HSE06 hybrid DFT gives LaIr in R$\bar{3}$m (remark: without LO-TO splitting) a maximum zone-center phonon frequency (no LO-TO splitting) of 208 cm-1.
DFT (PBEsol) predicts that BAs (boron arsenide) in R$\bar{3}$m has a minimum optical phonon frequency ω$_{min}$ at the Γ point (imaginary modes negative) of 120.4 cm-1, an average lattice thermal conductivity at 300 K of 202.5 W/m·K, a phonon thermal conductivity perpendicular to the c-axis at 300 K of 226.8 W/m·K, a lattice thermal conductivity parallel to c (300 K) of 153.8 W/m·K and an average κ$_{L}$ at 300 K (isotopically pure) of 206.4 W/m·K. In the lab, BAs (F-43m) shows a thermal conductivity of 1200 W/(m K) (300 K) and a thermal conductivity of 1320 W/(m K) (295 K). In the lab, BAs (zincblende, F-43m) shows a thermal conductivity of 1000 W/(m K) (single crystal, grown by chemical vapor transport).